Simulation summary

1. C5H5N3O (P-1), at 6 GPa: vdW-DF3-opt1 computed minimum direct band gap 1.872 eV
2. C$_{28}$H$_{22}$O$_2$S$_4$ (P2$_1$/c, monoclinic), 4 GPa: LMBJ computed minimum direct band gap 1.414 eV
3. WLi$_3$O$_3$H$_3$ (R3, rhombohedral): LDA+U computed minimum direct band gap 3.381 eV
4. CuSrSeF (P4/nmm, tetragonal), (001) biaxial strain, ε = +0.75%: HSE06 computed minimum direct band gap 2.482 eV, optical transition energy (median) 7.047 eV [experiment: CuSrSeF (P4/nmm): band gap = 2.8 eV (film, UV-vis-NIR optical transmission)]
5. ScCa$_2$SbO$_6$ (Fm$\bar{3}$m, cubic): DD-RSH-CAM computed minimum direct band gap 6.808 eV
6. indium aluminum gallium selenide In$_2$AlGaSe$_6$ (P1, triclinic), uniaxial strain ∥ [001]: +2.25%: HSE06 computed minimum direct band gap 1.981 eV
7. Rb$_2$TeBr$_2$Cl$_2$I$_2$ (C2/m, monoclinic), uniaxial strain ∥ [010]: -3%: HSE06 computed minimum direct band gap 2.803 eV, reciprocal of the direction-averaged inverse hole effective mass 1.339 m₀, strain energy 1.024 meV/atom, σ$_{uniaxial}$ (tensile > 0) -0.253 GPa
8. kesterite-type SnZnCu$_2$S$_4$, 8 GPa: r²SCAN0 computed minimum direct band gap 2.606 eV
9. thortveitite-type In$_2$Si$_2$O$_7$, 3 GPa: HSE06 computed minimum direct band gap 4.953 eV, reciprocal of the direction-averaged inverse hole effective mass 1.658 m₀
10. indium yttrium aluminum nitride InYAl$_2$N$_4$ (P3m1, trigonal), (0001) biaxial strain, ε = +3%: PBEsol computed minimum direct band gap 1.309 eV
11. Sc5Ga3N8 (Cmm2): mBEEF computed minimum direct band gap 1.632 eV
12. FeGa$_3$ intermetallic (P4$_2$/mnm, tetragonal), uniaxial strain ∥ [100]: +1.5%: PBEsol computed minimum direct band gap 0.642 eV